First-principles data

Compound	Space group	System	experiment	Functional	Result
BP	R-3m	-	BP (F-43m): smallest direct gap 4.25 eV (film, photo- and electroreflectance)	SCAN	theoretical smallest valence-to-conduction band gap at the same k-point 2.766 eV
ordered Mg0.75Zn0.25S	R-3m, #166	at 6 GPa	-	hybrid DFT (HSE06)	theoretical energy gap 2.94 eV